Crystal & Symmetry & Case & Method & Remark & Ionization potential [eV] & experiment \\
\hline
3R-MoSSe & R3m & sheet, 3 layers & r2SCAN+rVV10 & doubtful & 4.2 & - \\
GeS$_2$Se$_4$Sn$_2$ & - & Ge$_{Sn}^{×}$ center (next to 3 S and 3 Se) in a sheet, 27-site supercell & HSE06 & doubtful & 6.2 & - \\
GaSb-I(110) slab & - & 4.3 Å thick film & PBEsol & - & 4.8 & ionisation energy 4.76 eV (single crystal, (110) face, photoelectric threshold) \\
BaCO3 & Pnma & (001) surface, 8.9 Å film & PBE+D3(BJ) & - & 4.0 & - \\
IrSbS & Pmn21 & (110) surface, 12.1 Å film & PBE0@PBE & - & 5.7 & - \\
GaInS$_2$ & R3m & nanosheet, 4-layer-thick film & r2SCAN+D3(BJ) & doubtful & 5.1 & - \\
Ge$_2$N$_4$Sn(010) slab & P2$_1$/m & 4.8 Å thick film & PBE0@PBE & - & 7.1 & - \\
Ag$_2$AlAs$_2$GaI$_2$(100) slab & C2 & 12.3 Å thick film & PBEsol+D3 & - & 4.9 & - \\
GeO$_4$Si(100) slab & P$\bar{4}$2$_1$m & 6.5 Å thick film & HSEsol & - & 9.8 & - \\
AsSbSiZn & - & (11$\bar{2}$0)-cut slab, ca. 8 Å thick, in the ordered crystal's own setting, outermost As sites occupied by Bi & PBEsol & - & 4.4 & - \\
S$_2$Se$_4$Sn$_3$ & Cm & nanosheet, 2-layer-thick film & r²SCAN & doubtful & 6.2 & - \\
Ge2SSe & P21/m & sheet, 3 layers & r²SCAN & - & 4.9 & Ge2SSe (alloy, Pnma): ionisation energy 5.6 eV (XPS) \\